crystal & space group & system & experiment & theory & remark & theoretical energy band gap [eV] \\
\hline
orthorhombic LaSeCl & Pmmn, #59 & - & - & DD-RSH-CAM & - & 3.83 \\
Ga2SnTe & I-42d & - & - & GW (G0W0 from HSE06) & - & 0.85 \\
trigonal ZrMo$_2$O$_8$ & P-3m1, #164 & - & - & rVV10 & doubtful: it relaxed to a cell whose proportions differ from the given one's by over 8% & 3.07 \\
quaternary Heusler MnCoNiSn & F-43m, #216 & biaxially strained by +0.5% in the (001) plane & - & HISS & - & 0.00 \\
CsRbGa2S4 & C2 & - & - & HSE06 & - & 4.21 \\
tetragonal MoCo & P4/mmm, #123 & +2% biaxial strain parallel to (001), zero out-of-plane strain & - & r²SCAN & - & 0.00 \\
trigonal Ti$_4$ZrS$_5$Se$_5$ & P3m1, #156 & same cell size and shape as Hf$_4$ZrS$_5$Se$_5$ & - & r²SCAN & doubtful: the gap is so narrow that the bands may be crossed or inverted & 0.09 \\
orthorhombic HgBe$_3$Te$_4$ & Amm2, #38 & - & - & HSE06 & - & 1.40 \\
trigonal Cd$_2$Be$_2$STe$_3$ & P3m1, #156 & - & - & HISS & - & 1.53 \\
tetragonal Sr$_3$In & P4/mmm, #123 & - & - & N12-SX & - & 0.00 \\
rhombohedral Al$_5$PAs$_4$ & R3m, #160 & - & - & optB88-vdW & - & 1.62 \\
monoclinic SrCaPb$_2$TeS$_3$ & Pm, #6 & same cell size and shape as SrCaSn$_2$TeS$_3$ & - & LDA & - & 1.48 \\
trigonal PtAu$_2$ & P-3m1, #164 & - & - & HSE06 & - & 0.00 \\
ScHgGaAl & Pmmm & - & - & LDA & - & 0.00 \\
hexagonal K$_2$HfH$_6$ & P-62m, #189 & biaxially strained by +1% in the (0001) plane & - & HSE06 & - & 4.92 \\
rhombohedral ScBiSbInO$_6$ & R3, #146 & - & - & DD-PBE0 & - & 4.74 \\
LiInO2 & I41/amd & - & band gap = 4.0 eV (tetragonal, powder, UV-vis diffuse reflectance) & HSE06 & - & 3.37 \\
tetragonal CuPS$_3$ & P4$_2$/mnm, #136 & uniaxial ε_[001] = +3.6%, ε$_⊥$ = 0 & unstrained CuPS3 (P42/mnm): band gap = 2.2 eV (298 K, UV-vis diffuse reflectance) & PBEsol+U & - & 1.34 \\
monoclinic BiSCl & P2$_1$/m, #11 & - & BiSCl (SbSI type, Pnma): band gap = 1.89 eV & DD-RSH-CAM & - & 2.68 \\
Ta3CN2 & Amm2 & - & - & LDA & - & 0.00 \\
rhombohedral LaLiSTe & R-3m, #166 & biaxially strained by +0.75% in the (10-10) plane & - & HSE06 & - & 2.87 \\
tetragonal TaW$_3$ & P4/mmm, #123 & - & - & HSE06 & - & 0.00 \\
tetragonal Cd$_3$TiRh$_4$ & P4/mmm, #123 & - & - & r²SCAN & - & 0.00 \\
monoclinic Sb$_6$S$_3$Se$_2$Te$_4$ & Cm, #8 & - & - & r2SCAN+D3(BJ) & - & 0.41 \\